Cs2TlNiF6 (space group Fm-3m, no. 225), external pressure of 15 GPa; RPBE; net magnetic moment μ: 0.11 Bohr magnetons per atom
TaWS4, sheet, +2.25% uniaxial strain in its plane, at right angles to a shortest lattice vector, other dimensions held; GGA-PBEsol; E_vac − EF: 5.90 eV
TiSO5 (space group Pnma, no. 62), external pressure of 6 GPa; GGA-PBEsol; lattice parameter a: 10.95 angstrom; cell parameter along the b axis: 5.154 angstrom; length of lattice vector c: 6.428 angstrom; calculated density: 2.927 g/cm^3; average nearest-neighbour interatomic distance: 1.550 angstrom; shortest Ti–neighbor distance in the first coordination shell: 1.762 angstrom [observed: TiSO5 (phase not stated) at ambient pressure: density 2.96 g/cm³; TiSO5 (Pnma): a = 10.953, b = 5.152, c = 6.426 Å (298 K, diffraction, on the paper's own axes)]
Pb2Zr2N3Br3 (space group Pmm2, no. 25); GGA-PBE; V/N: 25.3 Å^3/atom
TiTaMo2 (space group Imm2, no. 44); SevenNet-0 (machine-learned potential); incompressibility: 207 GPa
TiNbCo4 (space group F-43m, no. 216), under biaxial strain of +1.5% in the (110) plane; GGA-PBEsol; calculated density: 8.575 g/cm^3; average nearest-neighbour interatomic distance: 2.450 angstrom; shortest Co–neighbor distance in the first coordination shell: 2.293 angstrom; distance from Co to its farthest first-shell neighbor: 2.380 angstrom; ε⊥ (normal to the (110) plane): -1.062 %
W2MoGeSi5 (space group Cm, no. 8), uniaxial strain ∥ [010]: -2%; GGA-PBE (remark: doubtful); density of states within about 0.2 eV of the Fermi energy: 0.108 states/eV per atom
Rb2GeS3 (space group C2/m, no. 12), +1% biaxial strain parallel to (100), zero out-of-plane strain; PBE0@PBE; calculated minimum vertical band gap: 4.113 eV
Pb3ZrTi2O9 (space group Pmm2); HSE; calculated electronic band gap: 3.38 eV
LaLuAl2O6 (space group R32, no. 155), uniaxial strain ∥ [0001]: -1%; MACE-MPA-0+D3(BJ) (machine-learned potential); V/N: 10.3 Å^3/atom
PdAu2 (space group Cmcm, no. 63); GGA-PBE; density of states within about 0.2 eV of the Fermi energy: 0.319 states/eV per atom
MoSSe (space group P-6m2, no. 187), +2.25% shear deformation between [1-100] and [0001]; GW (G0W0@PBE); calculated electronic band gap: 1.12 eV [observed: MoSSe (Janus 1H monolayer, P3m1): optical gap 1.75 eV (monolayer, 77 K, photoluminescence)]
AlPO4 (space group I-4, no. 82), under biaxial strain of +2% in the (001) plane; PET-MAD-S 1.6 (machine-learned potential); strain energy per atom: 1.723 meV/atom; mean in-plane stress σ∥ (positive = tensile): 0.861 GPa
Fe7Co (space group P2/m), -2% uniaxial strain along [010]; MACE-MPA-0 (machine-learned potential); V/N: 11.7 Å^3/atom
GaLuO3 (space group R-3, no. 148); GGA-PBEsol; VRH shear modulus G: 66.65 GPa; Young's modulus (Voigt–Reuss–Hill average): 178.4 GPa; single-crystal elastic constant C11: 304.4 GPa; single-crystal elastic constant C12: 165.0 GPa; single-crystal elastic constant C13: 116.7 GPa; single-crystal elastic constant C33: 264.6 GPa
Zr2S3Se (space group P3m1, no. 156); GW (G0W0@LDA); calculated minimum vertical band gap: 1.648 eV
Ca2ScTaO6 (space group P4/mmm, no. 123); MACE-MPA-0 (machine-learned potential); formation enthalpy: -3.20 eV atom⁻¹
SiO2 (space group P3_121, no. 152), under biaxial strain of +3.6% in the (0001) plane; r²SCAN; static εr: 4.4 [observed: unstrained SiO2 (quartz, P3121): static permittivity 4.52]
LuCoMnO4 (space group R3m, no. 160), under biaxial strain of -4.5% in the (0001) plane; GGA-PBE (remark: doubtful); strain energy per atom: 39.99 meV/atom
HfN (space group P6_3/mmc, no. 194), uniaxial strain ∥ [0001]: +1.6%; r²SCAN; lowest optical phonon frequency at Γ (imaginary shown as negative): 136.1 cm-1
Sn2PbSeTe2 (space group P3m1, no. 156); rSCAN (remark: doubtful: it includes the strain energy of another functional's geometry); formation enthalpy: -0.39 eV atom⁻¹
SrY2CoO5 (space group Immm, no. 71), magnetic moments reversed on every other (001) plane; GGA-PBEsol; calculated electronic band gap: 0.00 eV
TiCoNi2Si8 (space group Cmmm); LDA (VWN); density of states within about 0.4 eV of the Fermi energy: 0.383 states/eV per atom
cubic SrTiO3 (space group Pm-3m, no. 221), uniaxially strained by +3% along [001], zero transverse strain; GW (G0W0@PBE); calculated electronic band gap: 3.04 eV [observed: unstrained SrTiO3 (Pm-3m): band gap 3.2 eV (powder, photoelectrochemical photocurrent spectrum)]